DFT results

[r2SCAN+D3(BJ)] Hf3PtSe8 (space group P-3m1), -1.5% biaxial strain in the (0001) plane: energy relative to the unstrained cell = 5.703 meV/atom, mean in-plane stress, positive in tension = -2.503 GPa
[PBEsol+U] rhombohedral Mg3CuO4 (space group R-3m, No. 166), at the lattice parameters of CdMg3O4: net moment = 0.1 μB per atom
[PBEsol+DMFT] orthorhombic Al5Ag6Ti (space group Cmmm, No. 65), +1% (001) biaxial strain: largest lasting moment of a d shell in the paramagnet = 0.533 μB, largest instantaneous moment of a d shell = 1.753 μB, mass enhancement of the quasiparticles = 1.258
[r2SCAN meta-GGA] HfTi3Mo2Ge4 (space group Amm2): density of states within about 0.2 eV of the Fermi level = 0.334 states/eV per atom
[GW (G₀W₀@r2SCAN)] ScNbO4 (space group I41/a): calculated smallest direct gap = 5.299 eV [experiment: ScNbO4 (P2/c): optical gap = 4.8 eV (from a fit with excitons, not a Tauc plot, at room temperature, by diffuse reflectance, on a powder)]
[vdW-DF-cx] WTi2S2Te4 (space group P3m1) (remark: doubtful: it includes the strain energy of another functional's geometry): energy of formation = -0.6 eV per atom
[SOGGA] monoclinic GaAl2Fe6B6 (space group C2/m, No. 12): density of states within about 0.4 eV of the Fermi level = 0.490 states/eV per atom, spin polarisation near the Fermi level = -9.74 %, largest spin moment on one atom = 1.260 μB
[DFT-LDA] BaVMnP2 (space group I-4m2), -2.25% biaxial strain in the (001) plane: net moment = 0.1 μB per atom